First-principles data

optB88-vdW run on InP (P42/mnm) finished: volume = 27.8 A^3/atom; vs lab value: InP (F-43m): volume 25.03 Å³/atom (diffraction)
PBEsol run on orthorhombic SrAgAsO4 (Cmcm, #63) finished: softest optical mode frequency at q = 0 (negative if unstable) = 34.74 1/cm, mean electronic dielectric constant ε_∞ = 3.825, n_∞ (orientational average) = 1.956
MACE-MPA-0 (machine-learned potential) run on C15 NbCr2 (Fd-3m, #227), +1.5% biaxial strain parallel to (001), zero out-of-plane strain finished: softest optical mode frequency at q = 0 (negative if unstable) = 138.7 1/cm
HSE06 run on tetragonal LaGa3Al4 (P4/mmm, #123) finished: volume = 20.1 A^3/atom